Simulation summary

* Ga4Sb2SnTe [I-42m], start: r²SCAN: G0W0@r²SCAN least direct gap by G0W0 from r2SCAN 0.85 eV, excess of the least direct gap over the band gap by G0W0 from r2SCAN 0.00 eV
* cristobalite-type phosphorus oxynitride [I2_12_12_1], start: r²SCAN: G0W0@r²SCAN least direct gap by G0W0 from r2SCAN 8.54 eV, excess of the least direct gap over the band gap by G0W0 from r2SCAN 0.42 eV
* Al2Ca3O12Si3 [Ia-3d], start: r²SCAN: G0W0@r²SCAN least direct gap by G0W0 from r2SCAN 8.63 eV, excess of the least direct gap over the band gap by G0W0 from r2SCAN 0.00 eV
* HSbSr2 [P4/nmm], start: r²SCAN: G0W0@r²SCAN least direct gap by G0W0 from r2SCAN 2.21 eV, excess of the least direct gap over the band gap by G0W0 from r2SCAN 0.30 eV
* chalcopyrite silver aluminum telluride, start: r²SCAN: G0W0@r²SCAN least direct gap by G0W0 from r2SCAN 2.37 eV, excess of the least direct gap over the band gap by G0W0 from r2SCAN 0.00 eV; vs expt.: band gap 2.27 eV (chalcopyrite, 300 K)
* MgAgAs-type GePtTi, start: r²SCAN: G0W0@r²SCAN least direct gap by G0W0 from r2SCAN 2.14 eV, excess of the least direct gap over the band gap by G0W0 from r2SCAN 0.92 eV
* Hg3SbBr2Cl [Pm], start: r²SCAN: G0W0@r²SCAN least direct gap by G0W0 from r2SCAN 1.29 eV, excess of the least direct gap over the band gap by G0W0 from r2SCAN 0.00 eV
* calcite calcium carbonate, start: r²SCAN: G0W0@r²SCAN least direct gap by G0W0 from r2SCAN 9.17 eV, excess of the least direct gap over the band gap by G0W0 from r2SCAN 0.32 eV
* BYF (BaY2F8) [C2/m], start: r²SCAN: G0W0@r²SCAN least direct gap by G0W0 from r2SCAN 11.62 eV, excess of the least direct gap over the band gap by G0W0 from r2SCAN 0.08 eV
* HfO5Te [C2/c], start: r²SCAN: G0W0@r²SCAN least direct gap by G0W0 from r2SCAN 4.87 eV, excess of the least direct gap over the band gap by G0W0 from r2SCAN 0.14 eV
* Mg3SeTe2 [Cc], start: r²SCAN: G0W0@r²SCAN least direct gap by G0W0 from r2SCAN 4.05 eV, excess of the least direct gap over the band gap by G0W0 from r2SCAN 0.00 eV
* zinc telluride (ZnTe) [P6_3mc], start: r²SCAN: G0W0@r²SCAN least direct gap by G0W0 from r2SCAN 2.50 eV, excess of the least direct gap over the band gap by G0W0 from r2SCAN 0.00 eV; vs expt.: ZnTe (F-43m): band gap 2.26 eV
* SrZnOTe [P63mc], start: r²SCAN: G0W0@r²SCAN least direct gap by G0W0 from r2SCAN 3.39 eV, excess of the least direct gap over the band gap by G0W0 from r2SCAN 0.00 eV
* Ba3ZnON2 [P4/mmm], start: r²SCAN: G0W0@r²SCAN least direct gap by G0W0 from r2SCAN 1.55 eV, excess of the least direct gap over the band gap by G0W0 from r2SCAN 0.06 eV
* chalcopyrite-type zinc germanium phosphide, start: r²SCAN: G0W0@r²SCAN least direct gap by G0W0 from r2SCAN 2.08 eV, excess of the least direct gap over the band gap by G0W0 from r2SCAN 0.11 eV; vs expt.: smallest direct gap 2.37 eV (chalcopyrite, 298 K)
* Ge3PbSe4 [Pm], start: r²SCAN: G0W0@r²SCAN least direct gap by G0W0 from r2SCAN 1.53 eV, excess of the least direct gap over the band gap by G0W0 from r2SCAN 0.21 eV
* HfH2Te [R3m], start: r²SCAN: G0W0@r²SCAN least direct gap by G0W0 from r2SCAN 1.44 eV, excess of the least direct gap over the band gap by G0W0 from r2SCAN 0.47 eV
* titanium oxide Ti8O13 [R-3], start: r²SCAN: G0W0@r²SCAN least direct gap by G0W0 from r2SCAN 0.57 eV, excess of the least direct gap over the band gap by G0W0 from r2SCAN 0.08 eV
* calcium gallium iodide CaGa2I6 [R3], start: r²SCAN: G0W0@r²SCAN least direct gap by G0W0 from r2SCAN 4.31 eV, excess of the least direct gap over the band gap by G0W0 from r2SCAN 0.14 eV
* barium gallium arsenide Ba3Ga2As4 [Pnma], start: r²SCAN: G0W0@r²SCAN least direct gap by G0W0 from r2SCAN 1.45 eV, excess of the least direct gap over the band gap by G0W0 from r2SCAN 0.09 eV
* chalcopyrite cadmium germanium phosphide, start: r²SCAN: G0W0@r²SCAN least direct gap by G0W0 from r2SCAN 1.86 eV, excess of the least direct gap over the band gap by G0W0 from r2SCAN 0.00 eV; vs expt.: band gap 1.8 eV (0 K)
* magnesium zinc selenide Mg3ZnSe4 [P-43m], start: r²SCAN: G0W0@r²SCAN least direct gap by G0W0 from r2SCAN 4.00 eV, excess of the least direct gap over the band gap by G0W0 from r2SCAN 0.00 eV
* RuSeTe [P2_13], start: r²SCAN: G0W0@r²SCAN least direct gap by G0W0 from r2SCAN 0.73 eV, excess of the least direct gap over the band gap by G0W0 from r2SCAN 0.19 eV
* clinopyroxene Ge2InNaO6, start: r²SCAN: G0W0@r²SCAN least direct gap by G0W0 from r2SCAN 5.58 eV, excess of the least direct gap over the band gap by G0W0 from r2SCAN 0.25 eV